First-principles data

With DFT-HSE06, we obtain for intermetallic Nb4NiPt (space group P2/m) a theoretical band gap of 0.00 eV.
Calculations on a Zn2MgSSe2(1 0 0) slab (space group Imm2) (9.9-Å-thick slab) with DFT-HSE06 yield a theoretical band gap of 3.17 eV.
With r²SCAN+SOC, we obtain for Sc5GaTe4 (scandium gallium telluride) (space group I4/m) a theoretical band gap of 0.00 eV.
Experimentally, bulk Mg2Si (Fm-3m) has a band gap of 0.78 eV (optical indirect gap). Calculations on an antifluorite Mg2Si(3 1 1) slab (22.9-Å-thick slab) with HSE12s yield a theoretical band gap of 0.35 eV.